Calculated properties

BEEF-vdW predicts that C$_2$HfSi (Pmn2$_1$) has a formation energy of -0.2 eV per atom. optPBE-vdW predicts that ordered TiTa$_{0.5}$Nb$_{0.5}$Ru$_2$ (P4/mmm) has a formation energy of -0.5 eV per atom. When unstrained VSe (P63/mmc) is measured, the volume is 16.59 Å³/atom (diffraction). DFT (LDA) predicts that VSe (P63/mmc) (-1.6% biaxial strain in the (0001) plane) (remark: not the ground state) has a volume of 16 Å³ per atom. DFT-PBEsol predicts that Ag$_5$Pt (P2/m) has a density of states within about 0.4 eV of the Fermi level of 0.278 states/eV per atom and a highest zone-centre vibration of the computed cell of 189.7 cm⁻¹.